Q: What does DFT-r2SCAN give for tetragonal BaO2 (I4/mmm)?
A: The formation energy from the elements is -2.1 eV atom⁻¹.
Measurements on BaO2 (I4/mmm) find a formation enthalpy of -634.2 kJ/mol (298 K, Kubaschewski thermochemical tables).